First-principles data

crystal & symmetry & case & method & remark & result & experiment \\
\hline
zirconium vanadium nitride Zr$_{3}$VN$_{4}$ & No. 221 & - & v2-sregTM & not the ground state & reflectivity R(λ = 589 nm) 65.31 %; n at 589 nm 0.815; absorption index k at 589 nm 2.471; n at 193 nm 2.620; absorption index k at 193 nm 1.758 & - \\
calcium titanium antimonide CaTiSb$_{2}$ & No. 166 & - & DFT-r2SCAN & - & lattice parameter a 4.095 angstrom; cell length c 21.75 angstrom & - \\
BaAgBi intermetallic & No. 187 & - & DFT-r2SCAN & - & DOS near E$_{F}$ (about ±0.4 eV) 0.141 states/eV per atom & - \\
yttrium palladium arsenide YPdAs$_{2}$ & No. 12 & neutral V$_\text{As}$ (4-fold site), 32 atoms per supercell & DFT-HSE06 & doubtful: the cells may differ in a second way, such as a distortion that only some of them made, so their differences needn't come from the stated change & DOS near E$_{F}$ (about ±0.4 eV) 0.469 states/eV per atom & - \\
hafnium niobium tantalum carbide HfNbTa$_{6}$C$_{4}$ & No. 8 & - & PET-OMAD-S (machine-learned potential) & - & bulk elastic modulus 211 GPa & - \\
Nb2IrAl3 & P63/mmc & - & DFT-r2SCAN & - & V/N 15.5 Å³ per atom & - \\
Al$_{5}$Ga$_{3}$N$_{4}$P$_{4}$ & No. 1 & - & optB88-vdW & doubtful: it includes the strain energy of another functional's geometry & enthalpy of mixing ΔH$_{mix}$ from the Cm end members Ga$_{2}$NP and Al$_{2}$NP 38.57 meV per atom & - \\
cesium lead iodide CsPbI$_{3}$ & No. 63 & - & PET-OMAD-S (machine-learned potential) & - & V/N 44.1 Å³ per atom & CsPbI3 (Pnma): volume 47.46 Å³/atom (295 K, diffraction) \\
AlAsGa$_{2}$N$_{2}$ & No. 156 & S$_\text{As}$ (next to 1 Al and 3 Ga), doped with 25% sulfur & DFT-PBEsol & doubtful: the cells may differ in a second way, such as a distortion that only some of them made, so their differences needn't come from the stated change & DOS near E$_{F}$ (about ±0.4 eV) 0.187 states/eV per atom & - \\
barium magnesium bismuth fluoride BaMgBiF & No. 129 & (100) surface, 13.9 Å slab & PBEsol+D3 & - & ionization potential 2.93 eV & - \\
CdHgSSe (100) surface & No. 31 & 4.2 Å slab & BEEF-vdW & - & conduction band minimum below the vacuum level 4.25 eV & - \\
Sr2Pd3InGe4 & C222 & Sb substituting for Ge (site 2 of 3), 1 in 12 & DFT (LDA) & - & DOS near E$_{F}$ (about ±0.4 eV) 0.424 states/eV per atom & - \\
Mn$_{6}$Co$_{5}$Ni intermetallic & No. 71 & - & DFT-r2SCAN & - & DOS near E$_{F}$ (about ±0.4 eV) 0.703 states/eV per atom; degree of spin polarisation around E$_{F}$ 70.10 %; maximum local spin moment 3.225 Bohr magnetons & - \\
titanium germanide Ti$_{3}$Ge$_{2}$ & No. 127 & (100) surface, 13.5 Å slab & DFT-PBEsol & - & DOS near E$_{F}$ (about ±0.2 eV) 1.067 states/eV per atom & - \\
Al$_{3}$B$_{5}$N$_{5}$P$_{3}$ & No. 8 & - & DFT (LDA) & doubtful: it includes the strain energy of another functional's geometry & formation energy from the elements -0.74 eV per atom & - \\
BCo$_{2}$LaP & No. 107 & neutral B$_\text{P}$, 25 atoms per supercell & PBEsol+DMFT & - & max. long-lived d moment (PM state) 0.135 Bohr magnetons; maximum short-time (τ = 0) d-shell moment 1.414 Bohr magnetons & - \\
Sc$_{2}$RuAl$_{3}$ intermetallic & No. 194 & Cd$_\text{Al}$, doped with 16.7% cadmium & SG4 & doubtful: the average over energy may be far from the value at the Fermi level itself, and can even change the other way & DOS near E$_{F}$ (about ±0.4 eV) 0.663 states/eV per atom & - \\
Ga$_{2}$Se$_{2}$SrTe$_{2}$ & No. 66 & Cl$_\text{Se}$, site fraction 1/8 & r2SCAN+rVV10 & doubtful: it includes the strain energy of another functional's geometry & energy of substitution 0.11 eV & - \\
scheelite-type O$_{4}$RbRe & - & - & AM05 & - & V/N 19.9 Å³ per atom & - \\
TaCo$_{3}$ intermetallic & No. 139 & (100) surface, 9.0 Å slab & DFT-PBEsol & - & work function φ 4.64 eV & - \\
La2GaTe & R-3m & (11-20) surface, 8.6 Å film & r2SCAN+SOC & - & DOS near E$_{F}$ (about ±0.2 eV) 0.706 states/eV per atom & - \\
Sc$_{15}$TaAg$_{8}$Zn$_{8}$ intermetallic & No. 107 & - & DFT-PBEsol & - & DOS near E$_{F}$ (about ±0.4 eV) 0.896 states/eV per atom & - \\
barium iron selenide BaFe$_{2}$Se$_{4}$ & No. 87 & (100) surface, 7.7 Å slab & DFT-PBEsol & - & net spin moment 0.29 Bohr magnetons per atom & - \\
Hf4NiAl & P4/mcc & neutral Hf vacancy, 24-atom cell, from the pure elements & mBEEF & doubtful: it includes the strain energy of another functional's geometry & defect formation enthalpy ΔH$_{f}$ 2.62 eV & - \\
MoNbS$_{3}$Se & No. 8 & P$_\text{Se}$ (next to 3 Mo), site fraction 1/6 & DFT (LDA) & - & DOS near E$_{F}$ (about ±0.4 eV) 0.455 states/eV per atom; total spin magnetic moment of the cell 0.000 Bohr magnetons; maximum local spin moment 0.000 Bohr magnetons & - \\
copper rhodium oxide CuRh$_{2}$O$_{4}$ & No. 141 & Cl$_\text{O}$, site fraction 1/16 & DFT-HSE06 & - & DOS near E$_{F}$ (about ±0.4 eV) 0.102 states/eV per atom; degree of spin polarisation around E$_{F}$ -99.97 %; total spin magnetic moment of the cell 3 Bohr magnetons; maximum local spin moment 0.694 Bohr magnetons & - \\
tantalum niobium vanadium carbide Ta$_{3}$NbV$_{2}$C$_{6}$ & No. 99 & Ti$_\text{V}$ (site 1 of 2), site fraction 1/8 & DFT-HSE06 & - & energy of substitution -1.54 eV & - \\
Rh2AsSb & P21/c & (001) surface, 5.8 Å film & r2SCAN+SOC & - & work function φ 4.80 eV & - \\
Ge$_{2}$SiSn & No. 8 & neutral Ge$_\text{Si}$ (site 2 of 4), relative to the pure elements, supercell of 32 atoms & DFT-r2SCAN & - & defect formation enthalpy ΔH$_{f}$ -0.06 eV & - \\
scandium oxide Sc$_{4}$O$_{5}$ & No. 87 & neutral H$_\text{i}$, scandium-rich, 36 atoms/cell & DFT-r2SCAN & - & defect formation enthalpy ΔH$_{f}$ 0.94 eV & - \\
Fe$_{4}$Pt$_{4}$Ni intermetallic & No. 139 & (100) surface, 4.0 Å slab & DFT-HSE06 & doubtful & degree of spin polarisation around E$_{F}$ -19.73 % & - \\
ClI$_{2}$Zr & No. 38 & - & vdW-DF3-opt2 & doubtful: it includes the strain energy of another functional's geometry & formation energy from the elements -1.51 eV per atom & - \\